First-principles data

LDA gives Al4N3As [R-3m] an average DOS within approximately ±0.2 eV of the Fermi level of 0.135 states/eV per atom. r2SCAN gives orthorhombic AgCNS [Pnnm] (-1% biaxial strain in the (001) plane) a calculated band gap of 2.7 eV. Experimentally, AgCNS (C2/c) has a band gap of 3.4 eV (powder, nanostructure, diffuse reflectance). mBEEF predicts that tetragonal As$_{3}$Cs$_{2}$K$_{2}$Mg$_{4}$Sb [I4mm] (under biaxial strain of +1.5% in the (001) plane) has an atomic volume of 32 Å³/atom. PBEsol gives hexagonal S$_{2}$SnTe$_{2}$W [P-6m2] (remark: doubtful: it includes the strain energy of another functional's geometry) a formation enthalpy of -0.1 eV/atom. r2SCAN predicts that orthorhombic Cu$_{2}$ScSi$_{2}$Y [Imm2] has an average DOS within approximately ±0.4 eV of the Fermi level of 0.401 states/eV per atom and a Γ-point frequency of the computational cell's topmost phonon branch of 373.2 1/cm. MS1 predicts that monoclinic AgRhTe$_{4}$ [P2/m] has an average DOS within approximately ±0.4 eV of the Fermi level of 0.343 states/eV per atom. HSE06 gives orthorhombic ordered MgS$_{0.2}$Se$_{0.8}$ [Immm] (+2.4% [010] uniaxial strain) a calculated band gap of 2.6 eV. r2SCAN gives tetragonal AlNi$_{2}$Sc [P4/mmm] a formation enthalpy of -0.5 eV/atom. PBEsol gives zinc-blende ZnS [F-43m] (+6.75% shear strain between [110] and [001]) a frequency of the lowest Γ-point optical mode (negative values denote imaginary frequencies) of 272.3 1/cm, a one-third of the trace of the high-frequency dielectric tensor of 6.111 and a mean long-wavelength refractive index of 2.472. In experiments on unstrained ZnS (F-43m), the refractive index is 2.26 (infrared ATR material). In experiments on unstrained ZnS (cubic, F-43m), the electronic permittivity is 5.13. LDA predicts that BaGe2 [P-3m1] (on the lattice of BaSi2) has a calculated band gap of 0.0 eV. In experiments on unstrained BaGe2 (orthorhombic, Pnma), the band gap is 1.0 eV. rigid-ion Morse (force field) gives ilmenite-type CaO$_{3}$Sn (under biaxial strain of -1% in the (0001) plane) an E(ε) − E(0) of 2.310 meV atom⁻¹ and an average in-plane stress (σ$_{xx}$ + σ$_{yy}$)/2 (tensile > 0) of -2.813 GPa. PBEsol predicts that trigonal KLaLi$_{2}$P$_{2}$ [P-3m1] has a bulk elastic modulus of 35 GPa. HSE06 gives monoclinic ordered InP$_{0.4}$As$_{0.6}$ [Cm] (under 3 GPa) an atomic volume of 26 Å³/atom. PBEsol predicts that monoclinic AlGaInP$_{3}$ [Cc] has a frequency of the lowest Γ-point optical mode (negative values denote imaginary frequencies) of 64.60 1/cm, a one-third of the trace of the high-frequency dielectric tensor of 9.963 and a mean long-wavelength refractive index of 3.156. PBEsol predicts that trigonal CsSe$_{2}$Y [P-3m1] has a formation enthalpy of -1.7 eV/atom. PBEsol predicts that Cr2B [I4/mcm] has a formation enthalpy of -0.4 eV/atom. M11-L predicts that orthorhombic GaLiSSe [I2$_{1}$2$_{1}$2$_{1}$] (-3% biaxial strain in (010), no Poisson relaxation) has a calculated band gap of 3.0 eV. r2SCAN predicts that trigonal Cu$_{2}$Ga$_{3}$ [P-3m1] (remark: without LO-TO splitting) has a highest phonon wavenumber at q = 0 (without LO–TO splitting) of 232 1/cm. rev-vdW-DF2 gives monoclinic Br$_{6}$PRb [C2/m] (under biaxial strain of +3% in the (001) plane) (remark: without LO-TO splitting) a highest phonon wavenumber at q = 0 (without LO–TO splitting) of 318 1/cm. PET-OMat-S (machine-learned potential) gives Sr2CdIn3 [Cm] a bulk elastic modulus of 33 GPa. LDA predicts that orthorhombic AgSc$_{4}$Sn$_{4}$Zn$_{3}$ [Imm2] has an atomic volume of 19 Å³/atom. PBEsol gives Rh4Ni [C2/m] an average DOS within approximately ±0.4 eV of the Fermi level of 1.469 states/eV per atom, a spin polarization near E$_{F}$ of -6.97 %, a Γ-point frequency of the computational cell's topmost phonon branch of 272.0 1/cm and a maximum site-projected spin moment of 0.483 Bohr magnetons. LDA predicts that orthorhombic Ga [Cmcm] (under 12 GPa) (remark: without LO-TO splitting) has a highest phonon wavenumber at q = 0 (without LO–TO splitting) of 236 1/cm. Experiment gives Ga (Cmce) at ambient pressure a highest zone-centre phonon of 246 cm⁻¹ (Raman scattering). PBEsol gives MgThN2 [Pmmn] an atomic volume of 15 Å³/atom. r2SCAN+D3(BJ) predicts that tetragonal Hf$_{3}$Te$_{2}$ [I4/mmm] (under biaxial strain of +1.5% in the (001) plane) has an a-axis lattice constant of 3.737 Å, a c of 18.05 Å, a calculated density of 10.41 g/cm^3, a mean distance to the closest neighbouring atom of 2.953 Å, a shortest Te–neighbor distance in the first coordination shell of 2.945 Å and a distance from Te to its farthest first-shell neighbor of 2.986 Å. Measurements on unstrained Hf3Te2 (I4/mmm) find a = 3.684, c = 17.901 Å (cell quoted from ICSD entry 75936). M06-HF predicts that tetradymite Bi$_{2}$STe$_{2}$ (shear strain of +3.38% between the [1-100] and [0001] directions) has a calculated smallest direct gap of 5.198 eV. In experiments on unstrained Bi2STe2 (R-3m), the band gap is 0.22 eV (polycrystal, from the Seebeck coefficient against temperature). optB86b-vdW gives tetragonal MoO$_{4}$Sn [I4$_{1}$md] (remark: not the ground state) a calculated band gap of 0.0 eV. r2SCAN gives monoclinic CdHgSTe [Cm] (shear strain of +1.2% between the [010] and [001] directions) an E(ε) − E(0) of 0.208 meV atom⁻¹ and a shearing stress of 0.185 GPa. WC gives ScNi4In [Cmmm] an average DOS within approximately ±0.4 eV of the Fermi level of 0.854 states/eV per atom. DD-r2SCANH gives monoclinic BiBrS [P2$_{1}$/m] a calculated band gap of 2.5 eV. Measurements on BiBrS (SbSI type, Pnma) find a band gap of 1.88 eV. HISS predicts that tetragonal BaMn$_{2}$Sn$_{2}$ [I4/mmm] (shear strain of +2.25% between the [100] and [001] directions) has a net spin moment of 0.0 μ_B/atom. PBEsol predicts that rhombohedral Ge$_{4}$Si$_{3}$Ta [R3m] has an average DOS within approximately ±0.2 eV of the Fermi level of 0.538 states/eV per atom.